First-principles data

β-SeSn, -2% biaxial strain in the (010) plane by LDA -> theoretical band gap 0.00 eV; vs expt.: unstrained SeSn (orthorhombic (GeS-type, Pnma)): band gap 0.99 eV (single crystal, 20 K, x-polarised optical absorption)
O2TeY2 in I4/mmm, +1% biaxial strain in the (001) plane by HSE06@PBE -> theoretical band gap 1.73 eV
HfO8SiZr2 in C222, on the lattice of HfZr2TiO8 by GGA-PBEsol -> theoretical band gap 3.39 eV
Br8Ca3Sn in P3m1 by rev-vdW-DF2 -> theoretical band gap 2.29 eV
CdZn4Se5 in I-4m2 by GGA-PBEsol -> theoretical band gap 0.99 eV; vs expt.: Cd0.2Zn0.8Se (alloy, zincblende, F-43m): band gap 2.37 eV (film, 300 K, spectroscopic ellipsometry)
LuF3 in P-3m1 by HSE06@PBE -> theoretical band gap 9.91 eV
ordered In1.5Al0.5O3 in R3 by HSE06@PBE -> theoretical band gap 3.11 eV
YbNbO4 in Cmmm by mBJ (remark: 4f levels left out) -> theoretical band gap 3.12 eV; vs expt.: YbNbO4 (monoclinic fergusonite, C2/c): band gap 4.9 eV (powder, UV-vis diffuse reflectance)